Computed values

Crystal, Symmetry, Case, Functional, Remark, Result, experiment
FeZr2Si2, C2/m, -, r²SCAN, -, average DOS within approximately ±0.2 eV of the Fermi level 0.484 states/eV per atom; polycrystalline shear modulus in the Voigt-Reuss-Hill approximation 108.4 GPa; Young's modulus (Voigt–Reuss–Hill average) 267.0 GPa; ν_H 0.232; longitudinal acoustic velocity (polycrystalline average) 7.125 km s⁻¹; transverse sound velocity v_t of the polycrystalline aggregate 4.210 km s⁻¹, -
Np2Te5, P4_2/nmc, -, HISS, "doubtful: the k-mesh, or the interpolation on it, may be too coarse", maximum local spin moment 3.833 μB, -
ZnN6, C2, 2 GPa, vdW-DF2, doubtful, hole conductivity effective mass (directional harmonic mean) 1.748 m0, -
LiO2Cl, Cmcm, -, GGA-PBEsol, -, D_calc 2.230 g/cm3; nearest-neighbor distance averaged over all atoms 1.680 angstrom; a 5.177 angstrom; b-axis lattice constant 7.041 angstrom; unit-cell parameter c 6.079 angstrom; average distance from the Li site to its 8 nearest neighbors 2.533 angstrom, -
post-aragonite CaCO3, -, 4 GPa, GGA-PBEsol, -, average volume per atom 9.9 Å³/atom, "CaCO3 (R-3c) at ambient pressure: volume 12.29 Å³/atom (298 K, diffraction)"
PdPt5V4, P4/mmm, -, GGA-PBEsol, -, lowest zone-center optical phonon frequency (negative if imaginary) 46.24 1/cm, -
C9H11ClN2O, P-1, at 0.5 GPa, r²SCAN+D4, doubtful, hole conductivity effective mass (directional harmonic mean) 1.827 m0, -
CrVP, P-31m, -, GGA-PBEsol, -, formation energy from the elements -0.26 eV atom⁻¹, -
AlGa2N2P, Imm2, -, r²SCAN, -, average volume per atom 13.7 Å³/atom, -
Cu2Sb-type MnAlGe, P4/nmm, -1.5% biaxial strain in the (001) plane, HISS, -, calculated energy gap 0.00 eV, "unstrained MnAlGe (P4/nmm): band gap 0 eV (metallic, no gap)"
CrCo3S4, P-43m, -1% biaxial strain in the (001) plane, GGA-PBEsol, -, average volume per atom 15.8 Å³/atom, -
Au2SrGeO4, I222, -, GGA-PBEsol, -, average volume per atom 16.0 Å³/atom, -
Al5CoPdSr, Imm2, -, PET-OMat-S (machine-learned potential), -, lowest zone-center optical phonon frequency (negative if imaginary) 66.72 1/cm, -
ordered Sn0.5Ge1.5C3, I-4m2, -, MS1, -, average volume per atom 11.4 Å³/atom, -
HgZn5Ni8Ge2, Cmmm, under biaxial strain of +0.8% in the (001) plane, SevenNet-0 (machine-learned potential), -, E_strain 0.640 meV atom⁻¹; mean in-plane stress σ_∥ (positive = tensile) 1.028 GPa, -
Cd5MgS5Se, P3m1, -, SevenNet-l3i5 (machine-learned potential), -, average volume per atom 26.3 Å³/atom, -